How well do first-principles methods describe Li2BeH4 (P21/c)?

Volume: calculated: DFT-r2SCAN 8.39 Å³/atom | experiment: 8.76 Å³/atom (293 K, diffraction)